Simulation summary

| compound | symmetry | case | method | remark | result | observed |
|---|---|---|---|---|---|---|
| lanthanum dititanate (La2Ti2O7) | - | (110) surface slab, thickness: approx. 12 Å, indexing: ordered cell | HSE | - | calculated Eg 5.49 eV | - |
| Se5 Te1 Zn6 (10-10) | P31m, No. 157 | 12.1-Å-thick slab | r²SCAN | - | calculated Eg 2.35 eV | - |
| Cs2OsCl4Br2 | I4/mmm | neutral Cl-on-Br antisite, 36-atom cell | r²SCAN | - | total magnetization of the cell 8 μ_B; maximum site-projected spin moment 1.558 μ_B | - |
| Cd1 Ga1 Sb1 Te1 (11-20) | R3m, No. 160 | 4.4-Å-thick slab | r2SCAN+D3(BJ) | - | calculated direct band gap 2.035 eV | - |
| Pb4 S5 Sn1 | C2/m, No. 12 | - | N12-SX | - | calculated Eg 0.78 eV | Pb0.8Sn0.2S (alloy, Pnma): band gap 1.22 eV (295 K, diffuse reflectance) |
| Ni1 Sn1 Y1 | P31m, No. 157 | As_{Sn} defect, sublattice concentration 1/9 | HSE | - | energy of substitution -0.36 eV | - |
| C1 Hf2 Sb1 | R-3m, No. 166 | - | optB88-vdW | - | DOS within ~0.4 eV of EF 0.534 states/eV per atom | - |
| Be1 S5 Zn4 (100) | I-4m2, No. 119 | 7.4-Å-thick slab | sX-LDA | - | E_vac − E_CBM 3.25 eV | - |
| Ag2GeSbS4 | Pmn21 | - | HISS | - | DOS within ~0.4 eV of EF 0.086 states/eV per atom | - |
| Ag2 Br6 Ru1 | R-3, No. 148 | ultrathin sheet, 1 ML | rVV10 | - | average distance from each atom to its closest neighbor 2.608 Å; z_max − z_min of the atomic positions 2.953 Å; unit-cell parameter a 6.948 Å | - |
| scheelite-type BaWO4 | I41/a | Er substituting for W, 1 in 4 | HSE | - | calculated E_gap (HOMO-LUMO) 2.065 eV; total magnetization of the cell 6 μ_B; maximum site-projected spin moment 3.052 μ_B | - |
| Cr1 Ga1 Pd14 | P4/mmm, No. 123 | V_{Pd}^{0} defect (site 3 of 5), 32 atoms per supercell | GGA-PBEsol | doubtful | total magnetization of the cell 5.319 μ_B | - |
| La8Bi3Te4Se | R-3m | - | DFT-LDA | - | DOS within ~0.4 eV of EF 0.488 states/eV per atom | - |
| BaMg2AgGa | I4mm | - | MACE-MPA-0 (machine-learned potential) | - | bulk modulus 34 GPa | - |
| Mg3La3PdIn2 | P-62m | (10-10) surface, 6.6 Å film | HSE | doubtful | DOS within ~0.2 eV of EF 0.913 states/eV per atom | - |
| ThCr2Si2-type LaCo2Si2 | - | Ni_{Co} defect, sublattice concentration 1/10 | r²SCAN | - | DOS within ~0.4 eV of EF 0.628 states/eV per atom; spin polarisation of the electronic states near the Fermi level 19.20 %; total magnetization of the cell 6.229 μ_B; maximum site-projected spin moment 0.820 μ_B | - |